Calculated properties

Formula	Symmetry	Method	Volume [Å³/atom]	experiment
V3Mo3Si2	No. 155	PBEsol	13.4	-
BiTeBr	No. 11	LDA	34.0	-
Ca6AgAuIn4	No. 139	HSE06	27.6	-
CsCuCdTe2	No. 67	PBEsol	33.7	-
HgBr2	No. 36	PET-MAD-S 1.6+D3(BJ) (machine-learned potential)	32.0	volume 32.73 Å³/atom (diffraction)
Te	Cmmm	LDA	30.4	Te (P3221): volume 33.77 Å³/atom (diffraction)
KAgSO4	No. 82	r2SCAN	18.8	-
Ta2AuSi	No. 123	r2SCAN	16.1	-
CdSn2Se2Te	No. 156	r2SCAN	27.6	-
Li2SrPbSb2	P-3m1	SevenNet-l3i5 (machine-learned potential)	26.8	-
WGe2	No. 139	r2SCAN+SOC	15.1	-
cubic ZrO2	No. 225	rVV10	11.4	volume 10.99 Å³/atom (diffraction)